{"compound": "Fe2P-type BaCl2", "experimental value": "BaCl2 (Fm-3m): volume 32.95 Å³/atom (diffraction)", "method": "PBE+D3(BJ)", "average volume per atom [Å³ per atom]": 29}
{"compound": "ZnGa2Se4", "space_group": "I-4", "system": "on the lattice of ZnIn2Se4", "method": "PET-OMAD-S (machine-learned potential)", "Hill-averaged shear modulus GH [GPa]": 20.94, "Hill-averaged Young's modulus [GPa]": 48.46, "elastic stiffness coefficient c11 [GPa]": 41.09, "elastic stiffness coefficient c12 [GPa]": 14.00, "elastic stiffness coefficient c13 [GPa]": 13.59, "elastic stiffness coefficient c33 [GPa]": 48.06}
{"compound": "K2IrF6", "space_group": "P-3m1, trigonal", "method": "r²SCAN+D3(BJ)-ATM", "largest on-site spin moment [Bohr magnetons]": 0.524}
{"compound": "high-temperature tetragonal NbPO5", "system": "started as P4/n", "method": "MACE-MPA-0+D3(BJ) (machine-learned potential)", "enthalpy of formation [eV per atom]": -2.6}
{"compound": "PtCoO2", "space_group": "R-3m, rhombohedral", "system": "-1.5% uniaxial strain along [11-20]", "method": "DFT-PBEsol", "remark": "doubtful: two programs disagree under PBEsol", "average band velocity magnitude at EF [10⁵ m/s]": 5.523}
{"compound": "Ta5Ge3", "space_group": "I4/mcm, tetragonal", "system": "+1% biaxial strain in the (001) plane", "method": "DFT-r2SCAN", "average volume per atom [Å³ per atom]": 17}
{"compound": "SnPb4SeTe4", "space_group": "R3m, rhombohedral", "method": "revTPSS", "enthalpy of formation [eV per atom]": -0.4}
{"compound": "VNbO4", "space_group": "Cmmm, orthorhombic", "system": "at 4 GPa", "method": "DFT-PBEsol", "average volume per atom [Å³ per atom]": 11}
{"compound": "Ge7Si", "space_group": "P3m1", "method": "DFT-PBEsol", "average volume per atom [Å³ per atom]": 22}
{"compound": "MgZnO2", "space_group": "Pmc2_1, orthorhombic", "method": "DFT-r2SCAN", "remark": "doubtful: it includes the strain energy of another functional's geometry", "enthalpy of formation [eV per atom]": -2.3}
{"compound": "GeBi2Sb2Se7", "space_group": "P3m1", "system": "-1% biaxial strain in the (0001) plane", "method": "rVV10", "average volume per atom [Å³ per atom]": 28}
{"compound": "CoAgB2", "space_group": "Amm2, orthorhombic", "method": "DFT-PBE", "enthalpy of formation [eV per atom]": 0.3}
{"compound": "hcp Au", "space_group": "P63/mmc", "experimental value": "volume 17.77 Å³/atom (diffraction)", "method": "EAM (force field)", "average volume per atom [Å³ per atom]": 17}
{"compound": "RuFe2Ni", "space_group": "P4/mmm, tetragonal", "system": "+3% uniaxial strain along [001]", "method": "RPBE", "density of states within about 0.2 eV of the Fermi energy [states/eV per atom]": 1.498, "average band velocity magnitude at EF [10⁵ m/s]": 1.985, "electron spin polarization in an energy window around EF [%]": -17.36, "largest on-site spin moment [Bohr magnetons]": 2.435}
{"compound": "LiSbO2", "space_group": "P4mm, tetragonal", "method": "DFT-PBE", "remark": "doubtful: it includes the strain energy of another functional's geometry", "enthalpy of formation [eV per atom]": -1.5}
{"compound": "NbSi3C2Ge2", "space_group": "P3m1, trigonal", "system": "at 2 GPa", "method": "DFT-PBEsol", "density of states within about 0.4 eV of the Fermi energy [states/eV per atom]": 0.376}
{"compound": "SnGe2SiO8", "space_group": "Imm2", "system": "+1.5% biaxial strain in the (100) plane", "method": "DFT-PBEsol", "calculated lowest direct bandgap [eV]": 1.433}
{"compound": "TaMo3C4", "space_group": "Pm-3m, cubic", "method": "DFT-PBEsol", "K0 [GPa]": 354}
{"compound": "ErNbC2", "space_group": "R-3m, rhombohedral", "method": "DFT-PBEsol", "average volume per atom [Å³ per atom]": 12}
{"compound": "HgZn2PSb", "space_group": "P4mm, tetragonal", "system": "on the lattice of HgZn2PAs", "method": "PBE+D3(BJ)", "⟨d⟩ from the Sb site to its 5 NNs [angstrom]": 2.638}
{"compound": "Ge3Si11", "space_group": "Imm2, orthorhombic", "system": "at 3 GPa", "method": "DFT-PBEsol", "cell parameter a [angstrom]": 3.836, "unit cell dimension b [angstrom]": 3.836, "cell length c [angstrom]": 37.90, "crystallographic density Dx [g/cm3]": 3.137, "average distance from each atom to its closest neighbor [angstrom]": 2.343, "shortest Ge–neighbor distance in the first coordination shell [angstrom]": 2.362}
{"compound": "Hg3SeTe2", "space_group": "P3m1, trigonal", "method": "MACE-MPA-0 (machine-learned potential)", "K0 [GPa]": 38}
{"compound": "CaCo3Pt4O12", "space_group": "Im-3, cubic", "method": "DFT-r2SCAN", "largest on-site spin moment [Bohr magnetons]": 2.580}
{"compound": "Ba2RuSnO6", "space_group": "Fm-3m, cubic", "method": "SevenNet-0 (machine-learned potential)", "K0 [GPa]": 138}
{"compound": "Ta2CrC3", "space_group": "Immm, orthorhombic", "system": "+2% biaxial strain in the (001) plane, other dimensions held", "method": "DFT-PBEsol", "magnetic moment [μB per atom]": 0.4}
{"compound": "GaSbBr6", "system": "sheet", "method": "PBEsol+D3(BJ)", "electron affinity [eV]": 4.6}
{"compound": "CuV2O6", "space_group": "C2/m", "method": "DFT-PBE", "average volume per atom [Å³ per atom]": 13}
{"compound": "fcc Co", "experimental value": "bulk modulus 182 GPa (300 K)", "method": "DFT-PBE", "K0 [GPa]": 219}
{"compound": "LuNiFeO4", "space_group": "R3m, rhombohedral", "system": "-2% biaxial strain in the (0001) plane", "method": "DFT-PBE", "cell parameter a [angstrom]": 3.350, "cell length c [angstrom]": 24.98, "crystallographic density Dx [g/cm3]": 7.251, "average distance from each atom to its closest neighbor [angstrom]": 1.964, "shortest Fe–neighbor distance in the first coordination shell [angstrom]": 1.886, "maximum distance from Fe to its first-shell neighbors [angstrom]": 1.935}
{"compound": "SiGe", "space_group": "I-4m2, tetragonal", "method": "GLLB-SC", "electron band mass [m0]": 0.27}
{"compound": "Fe7Co", "space_group": "Pmmm, orthorhombic", "method": "DFT-PBE", "remark": "doubtful", "cell parameter a [angstrom]": 2.437, "unit cell dimension b [angstrom]": 3.626, "cell length c [angstrom]": 9.757, "crystallographic density Dx [g/cm3]": 8.666, "average distance from each atom to its closest neighbor [angstrom]": 2.423}
{"compound": "Mg3Cd2Zn3S8", "space_group": "Cmm2, orthorhombic", "method": "PBE0@PBE", "calculated band-gap energy [eV]": 4.0}